We ran r²SCAN+D3(BJ) on S2Se4SnTa2 (P3m1) and found that its crystal density is 6.892 g/cc, its mean distance to the closest neighbouring atom is 2.595 Å, its lattice constant a is 3.490 Å, its length of lattice vector c is 19.66 Å and its mean distance between the tin site and the 6 closest atoms is 2.580 Å.
We ran r2SCAN on Co3Fe2IrTi6 (I4mm) (remark: doubtful) and found that its average DOS within approximately ±0.4 eV of the Fermi level is 0.558 states/eV per atom, its spin polarisation in the vicinity of the Fermi level is 50.90 % and its largest local magnetic moment (spin contribution) is 1.572 μ_B.
When Cr4Mo3Nb2 (P-3m1) is calculated with AM05, the average DOS within approximately ±0.2 eV of the Fermi level is 0.550 states/eV per atom.
We ran r2SCAN on CsO2Tm (R-3m) and found that its largest local magnetic moment (spin contribution) is 1.894 μ_B.
We ran BEEF-vdW on Co7Fe2Ni3 (Cm) (remark: doubtful: it includes the strain energy of another functional's geometry) and found that its enthalpy of formation is 0.02 eV atom⁻¹.
We ran PET-OMat-S (machine-learned potential) on Na2S4SbSc (P2/m) and found that its V/N is 21.9 Å3/atom.
We ran PBEsol on BaCuBiS3 (P21/m) and found that its conduction-band effective mass is 0.41 m₀.
We ran TPSS on O6RuTi2 (P312) ((0001) biaxial strain, ε = +1.5%) and found that its net spin moment is 0.22 μB/atom.
When Ti3Cu2Al4 (C2/m) is calculated with HSE06, the calculated energy band gap is 0.00 eV.
We ran PET-OMAD-S (machine-learned potential) on AlPt3 (I4/mmm) and found that its enthalpy of formation is -0.61 eV atom⁻¹. In experiments on AlPt3 (P4/mbm), the formation enthalpy is -280 kJ/mol (quoted from the de Boer 1988 and Pretorius 1991 compilations).
When Co2IrW (Cmcm) ((010) biaxial strain, ε = +0.8%) is calculated with PET-OMat-S (machine-learned potential), the strain energy is 2.788 meV per atom and the mean in-plane stress (negative in compression) is 4.319 GPa.
When CoPdPtRu (Pmmm) is calculated with PBEsol (remark: without LO-TO splitting), the highest phonon wavenumber at q = 0 (without LO–TO splitting) is 234 1/cm.
When F6MgMo (P-31c) ((0001) biaxial strain, ε = +1.6%) is calculated with HSE06, the largest local magnetic moment (spin contribution) is 1.296 μ_B, the strain energy is 1.103 meV per atom and the mean in-plane stress (negative in compression) is 0.813 GPa.
We ran PBEsol+SOC on full-Heusler Co2FeGe and found that its net spin moment is 1.34 μB/atom. As measured, Co2FeGe (Fm-3m) has a saturation moment per atom of 1.42 μB (polycrystal, saturation magnetisation at 5 K).
We ran SevenNet-0+D3(BJ) (machine-learned potential) on Ba2OS3Sn (Immm) and found that its lowest ω_opt(Γ) (< 0 if imaginary) is -96.69 1/cm.
We ran MS-PBEl on Al5Ru6W (Cmmm) and found that its V/N is 13.6 Å3/atom.
We ran MS0 on Zr2TiCrS8 (P-3m1) and found that its net spin moment is 0.18 μB/atom.
We ran r2SCAN on Hf5RhRu4 (P4/mmm) ((001) biaxial strain, ε = +1%) (remark: doubtful) and found that its average DOS within approximately ±0.2 eV of the Fermi level is 0.319 states/eV per atom and its strain energy is 4.138 meV per atom.
When CoY3Zn2 (P4/mmm) (at 3 GPa) is calculated with PBEsol, the lattice constant a is 3.379 Å, the length of lattice vector c is 10.35 Å, the crystal density is 6.411 g/cc, the mean distance to the closest neighbouring atom is 2.918 Å, the smallest first-neighbour distance of cobalt is 2.862 Å and the maximum first-shell bond length around cobalt is 2.862 Å.
When LuO3Y (Pnma) ((100) biaxial strain, ε = -1.5%) is calculated with PBEsol, the orientationally averaged effective hole mass (harmonic average) is 0.970 m₀, the strain energy is 5.191 meV per atom and the mean in-plane stress (negative in compression) is -4.010 GPa.
We ran HSE12s on Ga (Pa-3) (remark: doubtful) and found that its average DOS within approximately ±0.2 eV of the Fermi level is 0.353 states/eV per atom.
We ran LDA on Hf3TiC2S2 (P-3m1) (P-3m1 order with 5% unlike pairs) (remark: doubtful: it includes the strain energy of another functional's geometry) and found that its total energy with respect to the P3m1-ordered phase is -0.779 meV per atom.
When CrF6Hf (I4/mmm) (FM state) is calculated with PBEsol, the V/N is 17.0 Å3/atom.
When MnO6Sr2W (P2_1/c) is calculated with PBEsol (remark: not the ground state), the enthalpy of formation is -2.52 eV atom⁻¹.
We ran r2SCAN on BaLi2O4Si (I-42m) and found that its lattice constant a is 5.295 Å, its length of lattice vector c is 7.029 Å, its crystal density is 4.099 g/cc, its mean distance to the closest neighbouring atom is 1.881 Å, its smallest first-neighbour distance of lithium is 2.100 Å and its maximum first-shell bond length around lithium is 2.100 Å.
When Rh3VZr2 (Immm) is calculated with PET-OMat-S (machine-learned potential), the V/N is 17.0 Å3/atom.
We ran r2SCAN on P3Sc2Y (I4/mmm) and found that its average DOS within approximately ±0.2 eV of the Fermi level is 0.091 states/eV per atom.
When Y2SnC (P63/mmc) is calculated with optB88-vdW, the average DOS within approximately ±0.2 eV of the Fermi level is 0.377 states/eV per atom.
When Y5N (R-3m) is calculated with r2SCAN, the lattice constant a is 3.538 Å, the length of lattice vector c is 44.75 Å, the crystal density is 4.710 g/cc, the mean distance to the closest neighbouring atom is 2.988 Å, the smallest first-neighbour distance of yttrium is 2.439 Å and the maximum first-shell bond length around yttrium is 3.778 Å.
When Hf2VS4Te2 (P3m1) is calculated with r²SCAN+D3(BJ), the average DOS within approximately ±0.2 eV of the Fermi level is 0.362 states/eV per atom, the spin polarisation in the vicinity of the Fermi level is 61.34 % and the largest local magnetic moment (spin contribution) is 1.601 μ_B.
When Ag4Au4Si (I4/mmm) is calculated with MACE-MPA-0 (machine-learned potential) (remark: doubtful: it relaxed to a cell whose proportions differ from the given one's by over 8%), the V/N is 17.7 Å3/atom.
When GaGe2Ru3 (P6/mmm) (P6/mmm ordering, 60% unlike pairs) is calculated with PBEsol, the average DOS within approximately ±0.4 eV of the Fermi level is 1.038 states/eV per atom.